Computed values

- monoclinic MnV₃O(OH)₁₀·H₂O (Pc, No. 7): r2SCAN+U+rVV10 volume 7.8 Å³ per atom
- monoclinic MnLi₂O₃: r2SCAN+U+rVV10 volume 8.1 Å³ per atom [observed: volume 8.24 Å³/atom (diffraction)]
- trigonal YbNa₃F₆ (P3̄1c, No. 163): DFT (r2SCAN) volume 14.8 Å³ per atom
- tetragonal HgLi₂S₂ (I4/mmm, No. 139): DFT (r2SCAN) volume 26.5 Å³ per atom
- cubic Sn₂KCsF₆ (Fm3̄m, No. 225): DFT (r2SCAN) volume 20.8 Å³ per atom
- MgBi (P-3m1): r2SCAN+rVV10 volume 30.9 Å³ per atom
- monoclinic IrCoGe₂ (P2₁/m, No. 11): DFT (r2SCAN) volume 14.4 Å³ per atom
- triclinic ULi₄Rb₂O₆ (P1, No. 1), without spin polarization: DFT (r2SCAN) volume 14.4 Å³ per atom
- orthorhombic VS (Pmmn, No. 59): r2SCAN+rVV10 volume 15.7 Å³ per atom [observed: VS (P63/mmc): volume 14.21 Å³/atom (diffraction)]
- Sr3N2Te (Pnma): hybrid DFT (HSE06) volume 24.8 Å³ per atom
- triclinic Cu₃SiBS₅ (P1, No. 1): r2SCAN+rVV10 volume 15.8 Å³ per atom
- orthorhombic Al₅NiTi₃ (Imma, No. 74): DFT (r2SCAN) volume 15.1 Å³ per atom
- Mg2P3Br (C2/c): r2SCANh volume 22.8 Å³ per atom
- orthorhombic U₂CsSe₆ (Immm, No. 71): r2SCAN+rVV10 volume 29.5 Å³ per atom
- Sr3MnRuO7 (I4mm): DFT (r2SCAN) volume 12.7 Å³ per atom
- orthorhombic MoCr₃O₈ (Cmmm, No. 65): r2SCAN+U volume 10.1 Å³ per atom